Calculations on TaLu2AsO8 (Cm) with DFT (PBEsol) yield a formation energy of -2.7 eV/atom.
With r2SCAN+D3(BJ), we obtain for a neutral S-on-Se antisite defect (SSe) (site 1 of 3) in ZrSSe (P3m1) (36-site supercell) a mean outward displacement of first-shell atoms from the defect site of -0.026 Å and a maximum host-atom displacement of 0.028 Å.
With DFT (PBEsol), we obtain for RuAl (P4/mmm) (under -2.4% of biaxial strain in the (001) plane) a unit-cell parameter a of 2.905 Å and a unit cell dimension c of 3.047 Å.
With PET-OMAD-S (machine-learned potential), we obtain for SnSiGe2 (P3m1) a V/N of 25 Å³ per atom.
With SevenNet-l3i5+D3(BJ) (machine-learned potential), we obtain for the neutral N vacancy (VN) (site 3 of 6) in GaAlB4N6 (Pm) (24-atom cell, chemical potentials of the pure elements) a ΔEf of 1.2 eV.
With DFT (LDA), we obtain for a two-dimensional (2D) nanosheet of W3NbS4Se4 a density of states within about 0.4 eV of the Fermi energy of 0.388 states/eV per atom.
With DFT (PBEsol), we obtain for the (001) surface of WAl12 (Im-3) (11.4 Å film) (remark: doubtful: it includes the strain energy of another functional's geometry) a surface energy per unit area of 1.4 J m⁻².
With SCAN, we obtain for the (001) facet of scheelite-type calcium tungstate (t_film = 5.8 Å) a computed minimum vertical band gap of 4.643 eV.
With HSE06@PBE, we obtain for the (11-20) surface of Zn2STe (R3m) (6.2 Å film) a computed minimum vertical band gap of 2.718 eV.
Calculations on the (100) facet of TiHfSr2O6 (I4/m) (t_film = 5.7 Å) with DFT (PBE) yield a conduction band minimum below the vacuum level of 1.7 eV.
Calculations on a two-dimensional (2D) nanosheet of Ga2SeS (P3m1) (2-layer slab) with HSE06@PBE yield a conduction band minimum below the vacuum level of 3.5 eV.
With DFT (r2SCAN), we obtain for a two-dimensional (2D) nanosheet of Ti2Zr2S5Se3 (remark: doubtful: it includes the strain energy of another functional's geometry) a formation energy of -1.5 eV/atom.
With hybrid DFT (HSE06), we obtain for Sn2GeSiO8 (Cmm2) a computed width of the largest electronic gap close to EF of 2.977 eV and a computed electronic gap between occupied and empty levels of 2.977 eV.
With optB88-vdW, we obtain for the (11-20) surface of AuCd (R-3m) (6.0 Å film) (remark: doubtful: it includes the strain energy of another functional's geometry) a surface energy per unit area of 0.7 J m⁻².
Calculations on NiWMoTiGe8 (Pm) with DFT (PBEsol) yield a computed band gap Eg of 0.0 eV.
With DFT (PBEsol), we obtain for the (100) facet of barium monosilicide (Cmcm) (t_film = 4.9 Å) a surface energy per unit area of 0.7 J m⁻².
Calculations on the neutral O vacancy (VO) (site 3 of 3) in ZnMg4O5 (R-3m) (40-site supercell) with DFT (r2SCAN) yield a mean outward displacement of first-shell atoms from the defect site of 0.012 Å and a maximum host-atom displacement of 0.013 Å.
With DFT (PBEsol), we obtain for the (100) facet of MoSiO4 (Cmmm) (t_film = 6.3 Å) (remark: doubtful) a density of states within about 0.2 eV of the Fermi energy of 0.170 states/eV per atom.
When SiO2 (P3221) is measured, the volume is 12.54 Å³/atom (diffraction). Calculations on silica (I-4) with DFT (PBE) yield a V/N of 16 Å³ per atom.
Calculations on the (100) facet of Al2InSb3 (Imm2) (t_film = 8.9 Å) with DFT (PBEsol) yield a surface energy per unit area of 0.6 J m⁻².
When TiO2 (Pbca) is measured, the volume is 10.72 Å³/atom (diffraction). Calculations on brookite TiO2 (Pbca) with PET-OMat-S (machine-learned potential) yield a V/N of 11 Å³ per atom.
Experiment gives CoSi (P213) a formation enthalpy of -100.4 kJ/mol (298 K). With PBE+rVV10L, we obtain for cobalt monosilicide (Pnma) a formation energy of -0.5 eV/atom.
Calculations on cubic cobalt hexafluorozirconate with hybrid DFT (HSE06) yield a largest local spin magnetic moment μ_spin of 2.683 μ_B.
With DFT (PBEsol), we obtain for Ag incorporated on the Mg sublattice (AgMg) (site 1 of 4) in Mg7Li (P-6m2) (sublattice concentration 1/28) a density of states within about 0.4 eV of the Fermi energy of 0.389 states/eV per atom.